Relaxed structures from a DFT study of Ag on Ge's site in GeTe (R3m)

They can include metastable forms and reference structures, such as a clean host or a free molecule. Learned potentials proposed many of the starting structures, and made any amorphous part.

The host's own cell (GeTe), relaxed in HSE06 with the lattice held:
2
Lattice="-4.1714 0 0 2.0857 -3.6125 0 -2.0857 1.2042 3.6025" pbc="T T T"
Te -2.086 -1.204 1.427
Ge 0 -2.408 3.581

The host's own cell (GeTe), relaxed in DD-RSH-CAM with the lattice held:
2
Lattice="-4.1714 0 0 2.0857 -3.6125 0 -2.0857 1.2042 3.6025" pbc="T T T"
Te -2.086 -1.204 1.44
Ge 0 -2.408 3.568
